{"compound": "Ga2AlN3", "space_group": "I-4m2, No. 119", "method": "rSCAN", "calculated band gap [eV]": 2.94, "experimental value": "Ga2AlN3 (alloy, P63mc): band gap 4.09 eV (film, photoluminescence peak)"}
{"compound": "CuAu-ordered GaAlAs2", "method": "B3LYP", "calculated band gap [eV]": 2.06}
{"compound": "MnP-type PtGe", "method": "MACE-MPA-0 (machine-learned potential)", "formation energy [eV/atom]": -0.49, "experimental value": "formation enthalpy -91 kJ/mol (by direct synthesis calorimetry)"}
{"compound": "Se5S", "space_group": "P1, No. 1", "system": "+1% uniaxial strain along [001]", "method": "r2SCAN+D3(BJ)", "volume [Å³/atom]": 26.8}
{"compound": "BaNiOSe", "space_group": "Cmcm, No. 63", "system": "+1% uniaxial strain along [100]", "method": "PBE", "lattice constant a [Å]": 4.146, "lattice constant b [Å]": 12.74, "lattice constant c [Å]": 6.239, "density [g/cm³]": 5.865, "mean distance to the nearest neighbour [Å]": 2.288, "shortest distance from Se to its first shell of neighbours [Å]": 2.361}
{"compound": "Ba3Al2Pb2", "space_group": "Immm", "method": "LDA (VWN)", "density of states within about 0.2 eV of the Fermi level [states/eV per atom]": 0.389}
{"compound": "AgFeZrF7", "space_group": "Cmcm, No. 63", "method": "PBE+U", "volume [Å³/atom]": 14.6}
{"compound": "Si", "system": "2D sheet", "method": "GFN1-xTB (tight binding)", "mean in-plane Young's modulus of the sheet [N/m]": 56.86}
{"compound": "cubic Laves phase LaAl2", "method": "PBEsol", "lowest optical phonon at the zone centre (negative if imaginary) [cm⁻¹]": 106.9}
{"compound": "Ge2Al2Te5", "space_group": "P-3m1, No. 164", "system": "at 4 GPa", "method": "rev-vdW-DF2", "remark": "doubtful", "density of states within about 0.2 eV of the Fermi level [states/eV per atom]": 0.151}
{"compound": "Ta2O5", "space_group": "Cmmm, No. 65", "system": "-2% uniaxial strain along [010]", "method": "PBEsol", "volume [Å³/atom]": 13.5, "experimental value": "unstrained Ta2O5 (Pmmm): volume 12.73 Å³/atom (diffraction)"}
{"compound": "Na8Li3InPb4", "space_group": "P-6m2, No. 187", "method": "PBE", "density of states within about 0.4 eV of the Fermi level [states/eV per atom]": 0.491}
{"compound": "Ba2CaTeO6", "space_group": "I4/m, No. 87", "method": "PBEsol", "density [g/cm³]": 6.083, "lattice constant a [Å]": 5.915, "experimental value": "Ba2CaTeO6 (perovskite-type, Fm-3m): density 6.04 g/cm³ (X-ray density)"}
{"compound": "CoNiSi4", "space_group": "P4/mmm, No. 123", "method": "GFN1-xTB (tight binding)", "volume [Å³/atom]": 14.2}
{"compound": "K4Cl3Br", "space_group": "Pmmm", "method": "PET-MAD-S 1.6 (machine-learned potential)", "volume [Å³/atom]": 28.0}
{"compound": "rock-salt ZrN", "method": "PBEsol", "volume [Å³/atom]": 11.8, "experimental value": "volume 11.99 Å³/atom (diffraction)"}
{"compound": "CsRbTiCl6", "space_group": "F-43m", "system": "on the lattice of CsRbZrCl6", "method": "WC", "calculated smallest direct gap [eV]": 2.249}
{"compound": "AgScO2", "space_group": "I41/amd", "method": "MACE-MPA-0+D3(BJ) (machine-learned potential)", "volume [Å³/atom]": 12.5}
{"compound": "rock-salt PbSe", "space_group": "Fm-3m, No. 225", "system": "+0.8% biaxial strain in the (001) plane", "method": "r2SCAN", "calculated smallest direct gap [eV]": 0.714, "experimental value": "unstrained PbSe (rocksalt, Fm-3m): smallest direct gap 0.29 eV (300 K, direct)"}
{"compound": "WS3", "space_group": "Pm-3m, No. 221", "method": "PBE", "density [g/cm³]": 4.524, "mean distance to the nearest neighbour [Å]": 2.342, "lattice constant a [Å]": 4.684, "mean distance from the S site to its 2 nearest neighbours [Å]": 2.342}
{"compound": "AgInBi2O7", "space_group": "I-4m2", "system": "at 2.5 GPa", "method": "CHGNet 0.3.0 (machine-learned potential)", "volume [Å³/atom]": 15.4}
{"compound": "Sc2O2Te", "space_group": "I4/mmm, No. 139", "method": "r2SCAN", "mean electron effective mass [m_e]": 1.54}
{"compound": "YAlO3", "space_group": "R-3c", "method": "PBE", "energy relative to the Pm-3m structure [meV/atom]": -104.5}
{"compound": "RuPdIr2Ge4", "space_group": "Pm, No. 6", "method": "PBEsol", "formation energy [eV/atom]": -0.37}
{"compound": "hcp Li", "space_group": "P63/mmc", "system": "+3.6% biaxial strain in the (11-20) plane", "method": "PBE+D3", "density of states within about 0.2 eV of the Fermi level [states/eV per atom]": 0.482, "mean Fermi velocity [10⁵ m/s]": 7.950, "energy relative to the unstrained cell [meV/atom]": 3.868, "mean in-plane stress, positive in tension [GPa]": 0.885}
{"compound": "rock-salt GeS", "method": "r2SCAN", "volume [Å³/atom]": 19.6, "experimental value": "GeS (Pnma): volume 20.54 Å³/atom (diffraction)"}
{"compound": "Ti3CN2", "space_group": "P-3m1, No. 164", "method": "PET-OMAD-S (machine-learned potential)", "shear modulus (Hill average) [GPa]": 175.4, "Young's modulus (Hill average) [GPa]": 430.8, "elastic constant C11 [GPa]": 489.6, "elastic constant C12 [GPa]": 141.0, "elastic constant C13 [GPa]": 164.7, "elastic constant C33 [GPa]": 457.0}
{"compound": "rock-salt CdS", "space_group": "Fm-3m, No. 225", "system": "started as Pmmn", "method": "LDA", "energy relative to the zinc blende structure [meV/atom]": 70.77}
{"compound": "La2Ag4MgTl", "space_group": "P4/mmm, No. 123", "method": "PET-MAD-S 1.6 (machine-learned potential)", "remark": "without LO-TO splitting", "highest zone-center phonon frequency [cm-1]": 166}
{"compound": "FeSe", "space_group": "P63/mmc, No. 194", "system": "spins ferromagnetic", "method": "revPBE", "remark": "doubtful", "volume [Å³/atom]": 16.6, "experimental value": "FeSe (P63/mmc): volume 17.02 Å³/atom (diffraction)"}
{"compound": "Pb2TiSnO6", "space_group": "I4mm", "system": "+1.5% biaxial strain in the (001) plane", "method": "PBE", "hole mass (harmonic mean over directions) [m_e]": 0.742, "energy relative to the unstrained cell [meV/atom]": 3.100, "mean in-plane stress, positive in tension [GPa]": 2.100}
{"compound": "GeBrI", "system": "2D sheet", "method": "revPBE", "calculated band gap [eV]": 2.35}